DFT results

Calculations on Ge$_2$Ga$_2$S$_5$ (space group No. 164) with DFT-LDA yield a mean atomic volume of 18.2 Å³/atom.

Calculations on PdFe$_3$ (space group No. 166) with GGA-PBEsol yield a mean atomic volume of 12.4 Å³/atom. In the lab, PdFe3 (Pm-3m) shows a volume of 13.91 Å³/atom (diffraction).

With GGA-PBE, we obtain for 4H-zinc sulfide ((0001)-plane biaxial strain: +1.2%) a mean atomic volume of 20.5 Å³/atom. Measurements on unstrained ZnS (4-layer polytype, P63mc) find a volume of 19.81 Å³/atom (diffraction).

With GGA-PBEsol, we obtain for NiW (space group No. 25) a mean atomic volume of 13.1 Å³/atom.

With r²SCAN, we obtain for Mg$_2$LiGe (space group No. 216) a mean atomic volume of 18.5 Å³/atom.

Calculations on ordered CdS$_{0.75}$Se$_{0.25}$ (space group No. 215) (-1% axial strain in the [110] direction) with Stillinger-Weber (force field) yield a mean atomic volume of 25.4 Å³/atom.

Calculations on TeMoO$_6$ (space group No. 123) (under 7.5 GPa) with GGA-PBEsol yield a mean atomic volume of 13.1 Å³/atom.

Calculations on Ti3MoCo2 (space group Fmm2) (+1% uniaxial strain along [100]) with SevenNet-0 (machine-learned potential) yield a mean atomic volume of 14.5 Å³/atom.

With WC, we obtain for scheelite-type silver perrhenate ((100)-plane biaxial strain: +3.6%) a mean atomic volume of 14.0 Å³/atom. As measured, unstrained AgReO4 (I41/a) has a volume of 14.18 Å³/atom (297 K, diffraction).

With SevenNet-0 (machine-learned potential), we obtain for 2H-copper aluminum oxide (under 5 GPa) a mean atomic volume of 9.9 Å³/atom. Measurements on CuAlO2 (P63/mmc) at ambient pressure find a volume of 9.99 Å³/atom (diffraction).

With SevenNet-l3i5+D3(BJ) (machine-learned potential), we obtain for ordered Hf$_{0.25}$Ti$_{0.75}$O$_2$ (space group No. 8) ((010)-plane biaxial strain: +2.4%) a mean atomic volume of 13.0 Å³/atom.

Calculations on Nb$_2$WMo$_2$ (space group No. 12) (-1.2% axial strain in the [010] direction) with PET-MAD-S 1.6 (machine-learned potential) yield a mean atomic volume of 16.6 Å³/atom.

With r²SCAN, we obtain for A15 triniobium aluminide ((110)-plane biaxial strain: +0.5%) a mean atomic volume of 17.4 Å³/atom.

With MACE-MPA-0 (machine-learned potential), we obtain for RuFeNiAl (space group No. 216) (+0.8% axial strain in the [111] direction) a mean atomic volume of 12.9 Å³/atom.

Calculations on ordered Cd$_{0.5}$Hg$_{0.5}$S$_{0.75}$Te$_{0.25}$ (space group No. 156) with PET-OMat-S (machine-learned potential) yield a mean atomic volume of 28.9 Å³/atom.

Calculations on MoRe (space group No. 35) (under 9 GPa) with GGA-PBE yield a mean atomic volume of 15.0 Å³/atom.